crystal; symmetry; system; method; remark; result; experiment
Ga7Pt2Sc; I4/mmm; (110)-plane biaxial strain: -2.4%; r²SCAN; -; "a 4.226 Å; c lattice constant 19.07 Å; D_calc 9.015 g cm⁻³; mean distance to the closest neighbouring atom 2.591 Å; smallest first-neighbour distance of platinum 2.500 Å; maximum distance from Pt to its first-shell neighbors 2.598 Å"; -
W2SSe2Te; P3m1; +0.8% biaxial strain in the (0001) plane; HSE06+D3; -; volume 20.9 Å³ per atom; -
Fe2Ga2O5; P-3m1; antiferromagnetic order between adjacent (11-20) planes; r2SCAN-L; -; "D(E) averaged from about 0.4 eV below to about 0.4 eV above E_F 0.339 states/eV per atom; highest spin moment of any atom 3.621 Bohr magnetons"; -
LaMgNO; Pca21; -; GGA-PBEsol; without LO-TO splitting; highest-frequency Γ mode without LO–TO splitting 575 cm⁻¹; -
GeMnMoV; F-43m; -; SCAN; "not the ground state; doubtful"; magnetic moment per atom 0.50 μB/atom; -
AgAuCs2Te2; P-6m2; -; GGA-PBEsol; -; formation energy -0.65 eV atom⁻¹; -
ordered Cd0.5Hg0.5Se; Fd-3m; -; r²SCAN; -; "D(E) averaged from about 0.4 eV below to about 0.4 eV above E_F 0.377 states/eV per atom; energy relative to the ordered P4/mmm structure 17.38 meV/atom"; -
InO6Sc3; Cm; lattice parameters set to InGa3O6 values; GGA-PBEsol; -; hole effective mass (harmonic mean over directions) 2.392 m0; -
AuNiSn8; C222; (001) plane strained biaxially by -3%, remaining dimensions unchanged; GGA-PBEsol; doubtful; E_strain 24.15 meV/atom; -
Nb2O6Sn; C2/c; -; PBE0; -; theoretical minimum vertical band gap 3.322 eV; -
ScGe3O6H3; R3m; -; TPSS; -; effective mass of electrons 0.86 m0; -
MnNi3S2Se2; Cmm2; -; SevenNet-l3i5 (machine-learned potential); -; lowest Γ-point phonon frequency excluding acoustic modes (imaginary reported as negative) 57.83 cm⁻¹; -
FeIn4Sc2Sn2; I4/mmm; -; GGA-PBEsol; -; "D(E) averaged from about 0.2 eV below to about 0.2 eV above E_F 0.440 states/eV per atom; shear modulus (VRH average) 18.12 GPa; modulus of elasticity (Hill average) 50.40 GPa; c11 126.5 GPa; c12 39.02 GPa; c13 56.93 GPa"; -
AlFe2Pt3; Cmmm; ferromagnetic configuration; r²SCAN; -; magnetic moment per atom 1.14 μB/atom; -
As3GaIn4P2; Cm; -; B1WC; -; theoretical E_g 0.71 eV; -
CoO3Sn; R-3; -3% uniaxial strain parallel to [0001]; GGA-PBEsol; -; volume 11.1 Å³ per atom; -
VS2; P42/mnm; +1.12% shear strain between [001] and [110]; PBEsol+DMFT; -; "maximum long-time d-shell magnetic moment in the paramagnetic phase 0.456 Bohr magnetons; largest unscreened (instantaneous) d-shell local moment 1.855 Bohr magnetons; mass enhancement m*/m 1.411"; -
CaSb; P63/mmc; (0001)-plane biaxial strain: +1.5%; TPSSh; doubtful; E_strain 2.974 meV/atom; -
Al2As3Ga4P3; Pm; +2.4% uniaxial strain parallel to [100]; r²SCAN; -; "hole effective mass (harmonic mean over directions) 0.205 m0; E_strain 5.030 meV/atom; σ (uniaxial, tension positive) 3.141 GPa"; -
Ag2Cl6Ti; R-3; lattice parameters set to Ag2ZrCl6 values; RS-DDH; -; theoretical minimum vertical band gap 3.077 eV; -
Mn5Tl2Al; I4/mmm; -; GGA-PBEsol; not the ground state; "D(E) averaged from about 0.2 eV below to about 0.2 eV above E_F 0.821 states/eV per atom; spin polarisation of the electronic states near the Fermi level 1.04 %; shear modulus (VRH average) 51.72 GPa; modulus of elasticity (Hill average) 135.3 GPa; c11 188.4 GPa; c12 100.7 GPa"; -
As4Ga3In2Sb; I-4m2; +2% uniaxial strain parallel to [100]; PET-OMAD-S (machine-learned potential); -; volume 26.2 Å³ per atom; -
Mn2NiO8; P-3; all spins aligned parallel; PBEsol+SOC; -; magnetic moment per atom 0.18 μB/atom; -
HfNb2Si4Ti; Pmmm; -; rMS-RPBEl; doubtful: it includes the strain energy of another functional's geometry; formation energy -0.40 eV atom⁻¹; -
C5H3Cl2HgI2P; C2/c; -; rVV10; -; volume 20.7 Å³ per atom; -
ScAu4Sn; F-43m; on the lattice of ScCu4Sn; WC; -; D(E) averaged from about 0.2 eV below to about 0.2 eV above E_F 0.578 states/eV per atom; -
AgCuAl2S4; I-42m; -; SOGGA; -; volume 19.1 Å³ per atom; -
C18H10Cl2O2Te2; P-1; -; r2SCAN+rVV10; -; effective mass of electrons 2.83 m0; -
V2AlO6; C2/m; -; GGA-PBEsol; -; formation energy -2.53 eV atom⁻¹; -
PdTe2; P-3m1; +3% biaxial strain in the (10-10) plane; HSE06; -; volume 25.4 Å³ per atom; unstrained PdTe2 (P-3m1): volume 23.90 Å³/atom (113 K, diffraction)
CoPt2PdGe4; Pm; -; PET-OMat-S (machine-learned potential); -; volume 15.9 Å³ per atom; -
Mn2S4Ti; Cm; (001)-plane biaxial strain: +0.8%; r²SCAN; -; "maximum distance from S to its first-shell neighbors 2.674 Å; out-of-plane strain ε_⊥ for the (001) orientation -0.532 %"; -